Task: estimate the LDA result for low quartz (silicon dioxide).
Answer: mean atomic volume 11 Å³/atom
In the lab, SiO2 (P3221) shows a volume of 12.55 Å³/atom (diffraction).

Q: What does MACE-MPA-0 (machine-learned potential) give for Pd4Ni3 (#166) (+3% (0001) biaxial strain)?
A: The mean atomic volume is 14 Å³/atom.

Q: What does PBEsol give for infinite-layer CaCoO2 (#123) (uniaxial strain ∥ [100]: +1%)?
A: The mean atomic volume is 11 Å³/atom.

Task: estimate the MACE-MPA-0 (machine-learned potential) result for LiFe2ZnAs2 (#99) (uniaxial strain ∥ [001]: +1%).
Answer: mean atomic volume 14 Å³/atom